DFT results

Ta2Nb5, (0001) film, about 13 Å thick ({111} on the underlying cubic axes), with Ti for the outermost Ta by PBEsol → average nearest-neighbor distance 2.702 Å, distance between the outermost atomic planes 11.68 Å, nearest-neighbor distance between a substituted site and the rest of the film 2.554 Å
Y6Sb2AsTe3 (space group P-1, No. 2), neutral missing Y atom (v_Y) (next to 3 Sb and 3 Te), relative to the pure elements, supercell of 36 atoms by SevenNet-0 (machine-learned potential) → defect formation energy 1.48 eV
uranium(III) nitride (space group Fm-3m, No. 225) by r²SCAN (remark: doubtful) → incompressibility 198 GPa; vs lab value: bulk modulus 200 GPa
Ti6Co7 (space group R-3m, No. 166), (10-11) surface plane, 8.1-Å-thick slab by r²SCAN (remark: doubtful) → electron work function 4.00 eV
PtAu3 (space group P-6m2, No. 187), (11-20) surface plane, 7.0-Å-thick slab by LDA → calculated band gap E_g 0.00 eV
ScPdIn2 (space group C2/m), (110) surface, 6.7 Å film by HSE06 (remark: doubtful) → DOS within ~0.2 eV of E_F 0.662 states/eV per atom
VSn2TaTe7Se (space group Pm, No. 6) by HSE06+D3(BJ) → calculated band gap E_g 0.00 eV
ordered Ga0.4Al0.6Sb (space group I-4m2, No. 119), neutral interstitial Sb (Sb_i), relative to the pure elements, supercell of 30 atoms by PBEsol → defect formation energy 3.01 eV
IrSn2 (space group Fm-3m, No. 225) by PET-OMat-S (machine-learned potential) → average volume per atom 22.2 Å³ per atom; vs lab value: volume 21.22 Å³/atom (diffraction)
CaMg4Au2 (space group P4_2/mnm, No. 136), neutral missing Mg atom (v_Mg), periodic cell with 28 atoms by rev-vdW-DF2 → DOS within ~0.4 eV of E_F 0.422 states/eV per atom
CsFe2Se3 (space group Cmcm, No. 63) by r²SCAN → magnetic moment 0.83 μB per atom
Sr4IrAu (space group P4/mmm, No. 123), (101) surface plane, 8.5-Å-thick slab by LDA → DOS within ~0.2 eV of E_F 0.407 states/eV per atom